DFT results

HSEsol predicts that Ni substituting for Fe in KFeSe2 (space group C2/c) (1 in 8) has a theoretical largest energy gap near the Fermi level of 1.277 eV, a theoretical energy separation between the highest filled and lowest empty states of 1.277 eV, a net spin magnetic moment per cell of 2 μB and a largest local spin magnetic moment μ$_{spin}$ of 3.610 μB.
HSEsol gives silver copper sulfide (space group Cmcm) a theoretical largest energy gap near the Fermi level of 1.064 eV and a theoretical energy separation between the highest filled and lowest empty states of 1.064 eV. When AgCuS (room-temperature orthorhombic (beta), Cmc21) is measured, the band gap is 1.25 eV (powder, 300 K, diffuse reflectance).
PBEsol+D3 gives Cs2SbCl6 (space group I41/amd) a theoretical largest energy gap near the Fermi level of 2.927 eV and a theoretical energy separation between the highest filled and lowest empty states of 0.000 eV.
DFT (PBE) predicts that a neutral Te antisite on the Se site (3-fold site) in a sheet of ordered Bi$_2$Te$_{1.5}$Se$_{1.5}$ (cell size N$_{atoms}$ = 20) has a theoretical largest energy gap near the Fermi level of 0.895 eV and a theoretical energy separation between the highest filled and lowest empty states of 0.895 eV.